AlGa2P3O12 [C2], +3% uniaxial strain along [010], other dimensions held / PBE / computed band gap 4.57 eV
RbMoRuAs2 [I-4m2] / AM05 / computed band gap 0.00 eV
Ti4AgCu3 [Amm2], biaxially strained by -1% in the (001) plane / PBE / computed band gap 0.00 eV
CaSrSn2O6 [P4/mmm] / PBE / computed band gap 1.15 eV
AuIn2 [P-3m1] / PBEsol / computed band gap 0.00 eV [experiment: AuIn2 (Fm-3m): band gap = 0 eV (a metal, no gap)]
Ta5MoC6 [C2/m], strained +1.8% in shear between [010] and [001] / revPBE / computed band gap 0.00 eV
MnCd3SeTe3 [Amm2], at a pressure of 4 GPa / HSE06 / computed band gap 1.59 eV
rutile SnO2 [P42/mnm], +2.4% biaxial strain in the (110) plane / GW (G0W0@PBE) / computed band gap 1.62 eV [experiment: unstrained SnO2 (P42/mnm): band gap = 3.5 eV (approximate)]
BaCdOS [Cmcm], with the lattice vectors of BaZnOS / HSE06@PBE / computed band gap 3.06 eV
AgBiSeTe [R3m], biaxially strained by -2.4% in the (11-20) plane / revPBE+D3(BJ) / computed band gap 0.47 eV
Ge3As4 [I-43d] / r2SCAN / computed band gap 0.00 eV
Ag2NiSn [Pm], +3.6% (001) biaxial strain, out-of-plane dimension fixed / PBEsol / computed band gap 0.00 eV
Si3Ge2Sn [P3m1], biaxially strained by -2.4% in the (10-10) plane / PBEsol / computed band gap 0.00 eV
beta-Si3N4 / PBEsol / computed band gap 4.11 eV [experiment: Si3N4 (Fd-3m): band gap = 5.05 eV]
PbSi4 [Cm], with the lattice vectors of SnSi4 / PBEsol / computed band gap 0.00 eV
Ag3CuIn8 [C222] / r2SCAN / computed band gap 0.00 eV